DFT results

PBEsol run on Sn3GeO4 (space group Cm) finished: computed E_gap = 1.3 eV
rev-vdW-DF2 run on Sc2Ge2Te5 (space group P-3m1), +1% uniaxial strain along [1-100], other dimensions held finished: computed E_gap = 0.7 eV
HSE03 run on As2 Mg4 O9 (space group P-3), at 4 GPa finished: computed E_gap = 2.9 eV
PW91 run on C1 Ge2 Pb1 Si2 (space group P3m1), on the lattice of SnSi2CGe2 finished: computed E_gap = 0.0 eV
GW (G₀W₀@PBE) run on InGa3SeS3 (space group P3m1), +1.6% biaxial strain in the (0001) plane finished: computed E_gap = 1.6 eV
LAK run on Pb1 Se2 Sn1 (space group Pmm2) (remark: doubtful: it relaxed to a cell whose proportions differ from the given one's by over 8%) finished: computed E_gap = 0.4 eV
TPSS run on Co1 Ni1 Si6 Ti1 (space group I4mm), +4.5% uniaxial strain along [100] finished: computed E_gap = 0.0 eV
HSE06@PBE run on ordered W₀.₅Mo₀.₅S₂, isolated sheet, +1.5% uniaxial strain in its plane, at right angles to a shortest lattice vector finished: computed E_gap = 2.3 eV
LDA run on ordered In₀.₅Ga₀.₅Sb (space group P3m1), -1% biaxial strain in the (10-10) plane finished: computed E_gap = 0.0 eV [measured: unstrained In0.5Ga0.5Sb (alloy, F-43m): band gap = 0.34 eV]
mBJ run on La1 Li1 O6 Ti2 (space group I-42m) finished: computed E_gap = 3.0 eV
rev-vdW-DF2 run on As2 Ca2 O1 Sr2 (space group Cmm2), -2% biaxial strain in the (100) plane finished: computed E_gap = 1.0 eV
r²SCAN run on Rb2NaAgTi2O6 (space group C2), +2.25% shear strain between [001] and [010] finished: computed E_gap = 2.8 eV
HSE06@PBE run on Ge5Si7 (space group Cm) finished: computed E_gap = 1.1 eV
PBE run on hafnium monosilicide (HfSi) (space group Pm-3m) finished: computed E_gap = 0.0 eV
HSE06 run on ScAlO3 (space group R32), +2.4% uniaxial strain along [0001] finished: computed E_gap = 6.4 eV
TASK run on rocksalt barium monoxide (space group Fm-3m) finished: computed E_gap = 3.4 eV [measured: band gap = 3.98 eV (NaCl structure, 2 K, direct, at X)]
HSE06 run on HgTe (space group P3221), +1.5% biaxial strain in the (0001) plane finished: computed E_gap = 0.7 eV [measured: unstrained HgTe (phase not stated): band gap = 0.0 eV (zero-gap material)]
HSEsol run on Sb1 Se4 V1, isolated sheet, +1.6% uniaxial strain in its plane, at right angles to a shortest lattice vector finished: computed E_gap = 0.0 eV
GLLB-SC run on cesium peroxide (CsO) (space group Immm), +3% uniaxial strain along [001] finished: computed E_gap = 4.8 eV
HSE06@PBE run on wurtzite boron nitride finished: computed E_gap = 6.6 eV [measured: BN (phase not stated): band gap = 6.0 eV]
HSE06 run on CrVO4-type ferric phosphate finished: computed E_gap = 2.4 eV
GW (G₀W₀@PBEsol) run on CdZn3S4 (space group P3m1) finished: computed E_gap = 2.6 eV [measured: Cd0.25Zn0.75S (alloy, P63mc): band gap = 3.2 eV (film, optical absorption)]
WC run on TiMoC2 (space group R-3m), +2.4% uniaxial strain along [0001] finished: computed E_gap = 0.0 eV
AM05 run on ordered Mg₀.₅Cd₀.₂₅Zn₀.₂₅O (space group Pm), +1.6% biaxial strain in the (001) plane, other dimensions held finished: computed E_gap = 1.2 eV